Compound & Symmetry & System & Theory & Result & measured \\
\hline
4H-silicon carbide & P6_3mc & (0001) in-plane biaxial strain of +1.5% & PET-OMat-S (machine-learned potential) & average volume per atom 10.8 A^3/atom & unstrained SiC (24-layer polytype, R3m): volume = 10.37 Å³/atom (diffraction) \\
Pb2SnTiO6 & I4/m & - & GGA-PBE & ρ 8.502 g/cm3; nearest-neighbor distance averaged over all atoms 2.131 Å; a 5.691 Å; lattice parameter c 8.164 Å; Sn-site bond length averaged over the 6 nearest neighbours 2.088 Å & - \\